Calculated properties

crystal & symmetry & case & method & theoretical smallest direct gap [eV] & lab value \\
\hline
trigonal BaCu$_2$GeS$_4$ & P3$_1$21 & - & revPBE0 & 3.223 & band gap 2.49 eV (UV-vis diffuse reflectance) \\
tetragonal ScAlN$_2$ & P4/mmm & at 8 GPa & DD-PBE0 & 1.283 & - \\